Simulation summary

## GdAsO₄ (space group I4₁/amd, No. 141)
optB88-vdW+U+SOC results
electron band mass: 0.45 m_e

## Mg₂GeSiN₄ (space group I4̄, No. 82)
WC results
electron band mass: 0.47 m_e

## In₂H₂SeS (space group P1̄, No. 2), 2 + 2 superlattice
mBEEF results
electron band mass: 0.32 m_e

## Ag2ScInS4 (space group P2221), 2 + 2 superlattice
DFT-HSE06 results
electron band mass: 0.32 m_e

## LiCaCl₃ (space group R3c, No. 161)
DFT-HSE06 results
electron band mass: 0.43 m_e

## Mg₂SnGeO₆ (space group C2/m, No. 12), 1 + 1 superlattice
DFT-r2SCAN results
electron band mass: 0.29 m_e

## ordered Mg₀.₅Zn₀.₅S (space group P3m1, No. 156), 1 + 1 superlattice
DFT-PBEsol results
electron band mass: 0.20 m_e

## ordered Rb₀.₅K₀.₅O (space group Aem2, No. 39), 1 + 1 superlattice
DFT-PBEsol results
electron band mass: 0.96 m_e

## Cs₂TeSeS₄ (space group P1, No. 1)
DFT-PBEsol results
electron band mass: 0.88 m_e

## perovskite-type RbNbO₃ (space group Amm2, No. 38)
DFT-PBEsol results
electron band mass: 0.55 m_e

## CaCdSi₂O₆ (space group P4/mmm, No. 123), 1 + 1 superlattice
DFT-PBEsol results
electron band mass: 0.57 m_e

## ordered In₀.₅Ga₀.₅P (space group Cmmm, No. 65), 3 + 3 superlattice
DFT-r2SCAN results
remark: doubtful
electron band mass: 0.31 m_e
expt.: In0.5Ga0.5P (alloy, F-43m): electron mass 0.092 m_e (film, optically detected cyclotron resonance)

## MnZnMo₂O₈ (space group P2, No. 3), 1 + 1 superlattice
DFT-r2SCAN results
electron band mass: 1.40 m_e

## Sn₂Sb₂O₄ICl (space group Amm2, No. 38)
MS2 results
electron band mass: 0.39 m_e

## CsKCAs₂ (space group Cm, No. 8), 1 + 1 superlattice
DFT-PBEsol results
electron band mass: 0.88 m_e

## ScAlTe₃ (space group Pmm2, No. 25), 2 + 2 superlattice
MS1 results
electron band mass: 2.53 m_e

## Ca2Mg4Se3S3 (space group P2/m), 1 + 1 superlattice
TASK results
remark: doubtful
electron band mass: 0.48 m_e

## Y₂C₃N₆ (space group C2/m, No. 12)
DFT-r2SCAN results
electron band mass: 0.80 m_e

## KAlSb (space group C2/m, No. 12)
DFT-r2SCAN results
electron band mass: 0.34 m_e

## BaTiO₃ (space group Amm2, No. 38)
DFT-r2SCAN results
electron band mass: 0.79 m_e
expt.: BaTiO3 (phase not stated): electron mass 10 m_e (smallest effective mass, slightly oxygen-deficient)

## KNaYb₂Se₄ (space group P6̄m2, No. 187), 1 + 1 superlattice
DFT-HSE06 results
electron band mass: 0.50 m_e

## CdHgC2N4 (space group P-3m1), 3 + 3 superlattice
DFT (LDA) results
electron band mass: 0.92 m_e

## rhombohedral KNbO3 (space group R3m)
DFT-HSE06 results
electron band mass: 0.82 m_e

## Sr2H2O2ClBr (space group P3m1)
TASK results
electron band mass: 0.45 m_e